Calculations on tetragonal CuTlSe2 [P-4m2] with PET-OMAD-S (machine-learned potential) yield a volume of 25 Å³/atom. Experiment gives CuTlSe2 (I-42d) a volume of 24.81 Å³/atom (diffraction).

With optB88-vdW, we obtain for orthorhombic LaSe2 [Immm] (+1.5% biaxial strain in the (010) plane) a volume of 30 Å³/atom.

With PET-MAD-S 1.6 (machine-learned potential), we obtain for monoclinic VWGe2Si2 [C2/m] a volume of 14 Å³/atom.

With DFT-r2SCAN, we obtain for orthorhombic Sn4PbS2Se3 [Imm2] a volume of 27 Å³/atom.